Calculated properties

revPBE0 run on stannite-type Cu2CdSiTe4, chlorine substituting for tellurium, 1 out of 16 finished: theoretical widest gap near the Fermi level = 1.543 eV, theoretical gap between filled and empty levels = 1.543 eV, net spin moment of the cell = 1 μB, largest spin moment on one atom = 0.331 μB
HSE06 run on CaZrTeO6 (P312, trigonal), nitrogen substituting for oxygen, 1 out of 18 finished: theoretical widest gap near the Fermi level = 2.993 eV, theoretical gap between filled and empty levels = 2.993 eV, net spin moment of the cell = 1 μB, largest spin moment on one atom = 0.722 μB
HSE06 run on ZrSn2S2Se4, arsenic substituting for selenium (site 4 of 4) in a sheet, 1 out of 12 finished: theoretical widest gap near the Fermi level = 0.888 eV, theoretical gap between filled and empty levels = 0.000 eV
WC run on monoclinic barium carbonate (P2_1/m, monoclinic), boron substituting for carbon, 1 out of 8 finished: theoretical widest gap near the Fermi level = 4.417 eV, theoretical gap between filled and empty levels = 0.232 eV
revPBE0 run on ZnAt2 (I-42d, tetragonal), neutral oxygen in an interstitial position, supercell of 30 atoms finished: theoretical widest gap near the Fermi level = 3.072 eV, theoretical gap between filled and empty levels = 3.072 eV
r2SCAN run on GeSi2 (Pm), Sb substituting for Si (site 4 of 8), 1 in 16 finished: theoretical widest gap near the Fermi level = 0.562 eV, theoretical gap between filled and empty levels = 0.000 eV
HSE06 run on Ge2SSe (P3m1), neutral Ge vacancy (site 5 of 6), 48-atom cell finished: theoretical widest gap near the Fermi level = 0.337 eV, theoretical gap between filled and empty levels = 0.000 eV; vs lab value: undoped Ge2SSe (alloy, Pnma): band gap = 1.28 eV (optical absorption)
RS-DDH run on Ba2LaNbO6 (C2/m), Zn substituting for Nb, 1 in 4 (remark: doubtful) finished: theoretical widest gap near the Fermi level = 3.383 eV, net spin moment of the cell = 1 μB
HSE06 run on alpha-NiMoO4 (C2/m), Re substituting for Mo (site 2 of 2), 1 in 4 (remark: doubtful) finished: theoretical widest gap near the Fermi level = 2.959 eV, theoretical gap between filled and empty levels = 0.000 eV, net spin moment of the cell = 7 μB, largest spin moment on one atom = 1.717 μB; vs lab value: undoped NiMoO4 (monoclinic alpha-NiMoO4, C2/m): band gap = 2.35 eV (powder, UV-Vis absorption)
HSE06 run on Ga4Al3P7 (Imm2, orthorhombic), tin substituting for gallium (site 1 of 2), 1 out of 8 finished: theoretical widest gap near the Fermi level = 1.932 eV, theoretical gap between filled and empty levels = 0.000 eV
PBEsol run on Hf2MoO6 (C2/m), V substituting for Hf, 25% V (remark: doubtful: the moment doesn't fit the electron count, so bands are partly filled on this k-mesh) finished: theoretical widest gap near the Fermi level = 1.435 eV, theoretical gap between filled and empty levels = 0.000 eV
r2SCAN+D3(BJ)-ATM run on SrTa4O11 (P6_322, hexagonal) finished: theoretical widest gap near the Fermi level = 4.082 eV, theoretical gap between filled and empty levels = 4.082 eV